Simulation summary

GaAlN2 in P3m1, -2% biaxial strain in the (0001) plane by DFT-PBEsol => lattice constant a 3.084 Å, lattice constant c 15.43 Å, density 4.888 g/cm³, mean distance to the nearest neighbour 1.893 Å, shortest distance from N to its first shell of neighbours 1.881 Å, longest distance from N to its first shell of neighbours 1.953 Å
B1 AlN by GW (G₀W₀@PBE) => calculated band gap 6.05 eV; vs expt.: AlN (P63mc): band gap 6.02 eV
ScN in P63mc, on the lattice of GaN by DFT-PBE => mean electronic relative permittivity 6.847, long-wavelength refractive index (mean over directions) 2.617, birefringence (extraordinary less ordinary index) 0.051; vs expt.: ScN (Fm-3m): electronic permittivity 8.3 (film, spectroscopic ellipsometry); unstrained ScN (Fm-3m): refractive index 2.46
SnSi5 in Cmc21 by SevenNet-l3i5 (machine-learned potential) => bulk modulus 62 GPa
Al4PAs2Sb in Amm2 by DFT-PBE (remark: without LO-TO splitting) => highest zone-center phonon 379 cm⁻¹
K2PbNiAs2 in Cmce by DFT-PBE => formation energy -0.17 eV per atom
L12 Pt3In by r2SCAN+rVV10 => density of states within about 0.2 eV of the Fermi level 0.708 states/eV per atom, mean Fermi velocity 4.184 10⁵ m/s
SrCaSi in Pnma, -1% biaxial strain in the (001) plane by DFT-PBEsol => volume 29.0 Å³ per atom; vs expt.: unstrained SrCaSi (Pnma): volume 30.63 Å³/atom (diffraction)
Ga7AlP8 in P3m1, -3% biaxial strain in the (0001) plane, other dimensions held by DFT-PBEsol => mean distance to the nearest neighbour 2.302 Å, shortest distance from P to its first shell of neighbours 2.301 Å, longest distance from P to its first shell of neighbours 2.345 Å
NaCo5O3F5 in Cm by DFT-PBE (remark: not the ground state) => magnetic moment 1.07 μB per atom
Rh5Ni in P-6m2 by PET-OMat-S (machine-learned potential) => lowest optical phonon at the zone centre (negative if imaginary) 59.22 cm⁻¹
AgSbS2 in R3m by DFT (r2SCAN) => elastic constant C33 137.8 GPa, elastic constant C44 2.16 GPa, Poisson's ratio (Hill average) 0.421, longitudinal speed of sound in a polycrystal 3.828 km/s, transverse speed of sound in a polycrystal 1.411 km/s, elastic Debye temperature 166.4 K
CaF2 in Pnma by DFT (LDA) => volume 11.5 Å³ per atom; vs expt.: CaF2 (Fm-3m): volume 13.58 Å³/atom (diffraction)
Ga2AlAs3 in Cm, -1.5% uniaxial strain along [100], other dimensions held by PW91 => calculated band gap 0.60 eV
VCo2NiSi2 in Pmn21, at 6 GPa by DFT-PBE => lattice constant a 3.613 Å, lattice constant b 5.588 Å, lattice constant c 6.793 Å, density 6.869 g/cm³, mean distance to the nearest neighbour 2.305 Å, shortest distance from V to its first shell of neighbours 2.489 Å
MoW2S9 in Cmmm, at 1 GPa by GFN1-xTB (tight binding) => density of states within about 0.4 eV of the Fermi level 0.313 states/eV per atom
Fe8Co7Ni in P4/mmm, at 9 GPa by DFT-PBE => change in volume -4.259 %
α-Si3N4 in P31c, +2.4% biaxial strain in the (11-20) plane by GFN1-xTB (tight binding) => electron effective mass 0.91 electron masses; vs expt.: Si3N4 (amorphous): electron mass 0.5 m_e (film, approximate value)
In6P5As in C222 by DFT-PBE => lattice constant a 5.997 Å, lattice constant b 17.98 Å, lattice constant c 5.997 Å, density 4.718 g/cm³, mean distance to the nearest neighbour 2.589 Å, shortest distance from In to its first shell of neighbours 2.582 Å
MoSSe in P3m1 by DFT-PBE => calculated smallest direct gap 0.537 eV
Na2Zn2SiSe in P4mm by DFT-PBEsol (remark: without LO-TO splitting) => highest zone-center phonon 299 cm⁻¹
Co4Ni3Cu in Pmmm, -3% uniaxial strain along [010] by DFT (LDA) => longest distance from Co to its first shell of neighbours 2.444 Å, mean transverse strain 1.128 %
Ba-122 (BaFe2As2), -0.75% biaxial strain in the (110) plane by MACE-MPA-0 (machine-learned potential) => volume 19.4 Å³ per atom; vs expt.: unstrained BaFe2As2 (I4/mmm): volume 20.43 Å³/atom (293 K, diffraction)
Mg3Sc in Pm-3m by CHGNet 0.3.0 (machine-learned potential) => shear modulus (Hill average) 9.98 GPa, Young's modulus (Hill average) 27.96 GPa, elastic constant C11 52.93 GPa, elastic constant C12 43.97 GPa, elastic constant C44 16.92 GPa, Poisson's ratio (Hill average) 0.401
WAl12 in Im-3 by DFT-PBE => density of states within about 0.4 eV of the Fermi level 0.317 states/eV per atom
Zn2PBr, sheet, +1.5% uniaxial strain along a shortest lattice vector by DFT-PBEsol => calculated smallest direct gap 0.181 eV
Zn7S4Se3 in R3m by PET-OMAD-S+D3(BJ) (machine-learned potential) => volume 19.9 Å³ per atom
Y3TiO6 in P-62m, +2.25% biaxial strain in the (0001) plane by DFT (r2SCAN) => density of states within about 0.2 eV of the Fermi level 0.370 states/eV per atom, spin polarisation near the Fermi level 75.84 %, largest spin moment on one atom 0.651 μB, mean in-plane stress, positive in tension 3.314 GPa
Sn3GeSi2N8 in Pm, -2.4% biaxial strain in the (001) plane by DFT-PBEsol => electron effective mass 0.25 electron masses
VCoAg in Imm2, -1.5% biaxial strain in the (001) plane by DFT-PBE (remark: doubtful) => volume 13.9 Å³ per atom
L10 TiAl by DFT-PBEsol => volume 15.8 Å³ per atom
AuInCl4 in C2/m, at 0.5 GPa by LDA (VWN) (remark: doubtful) => hole mass (harmonic mean over directions) 2.995 m_e